Calculated properties

Q: What does DFT (PBE) give for LiInSn2O6 (Pmm2, No. 25)?
A: The electron effective mass m* is 0.22 m₀.

Task: estimate the mBJ result for ordered CdSe0.5Te0.5 (P-4m2, No. 115).
Answer: computed band gap 1.69 eV

Task: estimate the SevenNet-0 (machine-learned potential) result for YScAlN3 (Imm2, No. 44).
Answer: lowest zone-center optical phonon frequency (negative if imaginary) -212.7 cm⁻¹

Task: estimate the RPBE result for Li2AgSn (Fm-3m).
Answer: V/N 18.1 Å³ per atom
Experimentally, it has a volume of 17.68 Å³/atom (diffraction).

Q: What does DFT (LDA) give for Pd3Co2NiSi3 (Pm, No. 6) (lattice parameters set to Pd3Pt2NiSi3 values)?
A: The magnetization M is 0.14 μB/atom.

Task: estimate the PBE+D3 result for ordered InSb0.25As0.5P0.25 (P-42m, No. 111).
Answer: V/N 30.0 Å³ per atom

Task: estimate the DFT (PBE) result for AlB2P2Sb (P3m1, No. 156) (pressure: 2.5 GPa).
Answer: V/N 16.6 Å³ per atom

Task: estimate the BLYP result for In2S3 (R-3c, No. 167) (+2.4% (0001) biaxial strain, out-of-plane dimension fixed).
Answer: computed band gap 0.00 eV
Experiment gives unstrained In2S3 (I41/amd) a band gap of 2.12 eV (powder, optical characterisation).

Task: estimate the SCAN result for MgSn3O4 (P4mm) (at 1 GPa).
Answer: electron effective mass m* 0.43 m₀

Task: estimate the MACE-MPA-0 (machine-learned potential) result for B2 NiAl (Pm-3m) (+1.2% uniaxial strain along [001]).
Answer: lowest zone-center optical phonon frequency (negative if imaginary) 272.9 cm⁻¹

Q: What does PBE0 give for Cu2ZnTiS4 (I-4, No. 82)?
A: The computed Eg (direct) is 2.934 eV.

Q: What does PET-MAD-S 1.6 (machine-learned potential) give for NiAs-type TiAs (P63/mmc) (+0.8% biaxial strain in the (0001) plane)?
A: The strain energy is 1.479 meV atom⁻¹ and the mean in-plane stress σ∥ (positive = tensile) is 1.681 GPa.

Q: What does DFT (PBE) give for antiperovskite Mn3PdN (antiferromagnetic order between adjacent (111) planes)?
A: The E − EFM (FM-initialized reference) is 14.08 meV per Mn atom.

Task: estimate the DFT (PBEsol) result for KInTe2 (I4/mcm, No. 140).
Answer: computed band gap 0.92 eV

Task: estimate the DFT (r2SCAN) result for SnSi2 (P3m1, No. 156).
Answer: lattice parameter a 4.114 Å, unit cell dimension c 10.11 Å, ρ 3.917 g/cm³ and mean nearest-neighbor separation 2.471 Å

Q: What does DFT (r2SCAN) give for a 2D slab of TiSTe?
A: The lowest zone-center optical phonon frequency (negative if imaginary) is 115.6 cm⁻¹.